DFT results

GGA-PBEsol gives Co2Fe5 [Fmmm, no. 69] (under biaxial strain of +0.8% in the (001) plane) (remark: doubtful) an electronic DOS in a window of about ±0.2 eV centered on the Fermi energy of 0.832 states/eV per atom. r²SCAN gives double perovskite LiSr2ReO6 [Fm-3m] an average volume per atom of 12 Å^3/atom. GGA-PBEsol gives Ge3SiO8 [R-3, no. 148] (under biaxial strain of +1.2% in the (0001) plane) a harmonic mean of the directional hole effective masses of 0.659 m₀, an elastic strain energy of 4.257 meV per atom and an average in-plane stress (σxx + σyy)/2 (tensile > 0) of 6.923 GPa. TASK predicts that Ge4SSeTe2 [Pm, no. 6] (under biaxial strain of -1% in the (010) plane) has a computed minimum direct energy gap of 0.468 eV. rev-vdW-DF2 gives MoSSe [P3m1, no. 156] (lattice parameters set to HfSSe values) a computed energy band gap of 0.0 eV. When MoSSe (Janus 1H monolayer, P3m1) is measured, the optical gap is 1.75 eV (monolayer, 77 K, photoluminescence). GGA-PBEsol predicts that ScKO2 [R-3m, no. 166] (+3% uniaxial strain parallel to [1-100]) has a lowest ω_opt(Γ) (< 0 if imaginary) of 121.8 1/cm. GGA-PBEsol predicts that LiLaOS [P4/nmm, no. 129] has an average volume per atom of 17 Å^3/atom. r²SCAN gives NbTaN2 [C2/m, no. 12] a distance from niobium to the closest atom in its first coordination shell of 2.190 angstrom and a maximum distance from Nb to its first-shell neighbors of 2.373 angstrom. GGA-PBE predicts that TaSiC2 [P-4m2, no. 115] (lattice parameters set to VSiC2 values) has a total DOS at the Fermi energy of 0.489 states/eV per atom and a Fermi velocity averaged over the Fermi surface of 4.392 10⁵ m/s. GGA-PBE predicts that NiTiGeSi [Pmn21, no. 31] (remark: doubtful: it includes the strain energy of another functional's geometry) has a heat of formation of -0.4 eV/atom. LDA gives Al5P2As3 [R3m, no. 160] an electron effective mass m* of 0.31 m₀. LDA predicts that V3Ta3C2N [P3, no. 143] (remark: doubtful: it includes the strain energy of another functional's geometry) has a heat of formation of -0.8 eV/atom. GGA-PBEsol gives W3Ge2Si4 [Fmm2, no. 42] (+1.2% uniaxial strain parallel to [010]) a computed energy band gap of 0.0 eV. r²SCAN predicts that HgCdTe2 [P3m1, no. 156] (remark: doubtful: it includes the strain energy of another functional's geometry) has a heat of formation of -0.4 eV/atom. GGA-PBEsol predicts that Ca2Ge [P63/mmc, no. 194] has an electronic DOS in a window of about ±0.2 eV centered on the Fermi energy of 0.087 states/eV per atom. rigid-ion Morse (force field) gives ilmenite-type ZnSiO3 (+1.5% uniaxial strain parallel to [1-100]) an average volume per atom of 9 Å^3/atom. In experiments on unstrained ZnSiO3 (C2/c), the volume is 11.05 Å³/atom (diffraction). MACE-MPA-0 (machine-learned potential) predicts that ZrHf3N4 [C2/m, no. 12] (-3% biaxial (010) strain at constant perpendicular cell length) has an elastic strain energy of 46.58 meV per atom and an average in-plane stress (σxx + σyy)/2 (tensile > 0) of -23.12 GPa. GGA-PBE gives CdMgS2 [R-3m, no. 166] (under biaxial strain of +1.5% in the (0001) plane) an electron effective mass m* of 0.29 m₀. GGA-PBEsol predicts that LuScO3 [P3m1, no. 156] (under biaxial strain of +2.4% in the (0001) plane) has a lowest ω_opt(Γ) (< 0 if imaginary) of 150.0 1/cm, a mean electronic dielectric constant ε∞ of 4.802, a polarization-averaged long-wavelength refractive index of 2.191 and a birefringence (ne − no) of -0.041. GW (G0W0@PBE) gives GaIn2ScN4 [P3m1, no. 156] a computed energy band gap of 1.4 eV. GGA-PBE predicts that InAl5N6 [P-3m1, no. 164] (+5.4% [1-100]/[0001] shear strain) has a computed energy band gap of 2.9 eV. r²SCAN gives Hf2ZrCN2 [P-3m1] an average volume per atom of 12 Å^3/atom. GGA-PBEsol predicts that Sr2SbNbO6 [P4/mmm, no. 123] (remark: doubtful: it includes the strain energy of another functional's geometry) has a heat of formation of -2.4 eV/atom. MACE-MPA-0 (machine-learned potential) gives HfZrC2 [R3m] an average volume per atom of 16 Å^3/atom.